Li2TiGeO5 (P4/nmm): theory against experiment

Lattice constant c: calculated: revPBE 4.64 Å; BLYP 4.579 Å; PBE 4.537 Å; r²SCAN+D4 4.403 Å; LDA 4.27 Å; PBE0 4.451 Å; HSE06 4.456 Å; B3LYP 4.495 Å; r2SCAN 4.432 Å; r²SCAN+rVV10 4.39 Å; PBEsol 4.42 Å; HSE06+D3 4.331 Å; HSEsol 4.375 Å; r²SCAN+D3 4.381 Å | experiment: 4.437 Å (X-ray powder diffraction)
Lattice constant a: calculated: PBE+D3 6.623 Å; r²SCAN+rVV10 6.595 Å; PBE0 6.591 Å; RPBE 6.696 Å; r²SCANh 6.584 Å; PBE 6.653 Å; r2SCAN 6.603 Å; B3LYP 6.638 Å; r²SCAN+D4 6.595 Å; revPBE+D3 6.619 Å; PBEsol 6.608 Å; r²SCAN0 6.568 Å; LDA 6.572 Å; HSE06 6.591 Å | experiment: 6.611 Å (X-ray powder diffraction)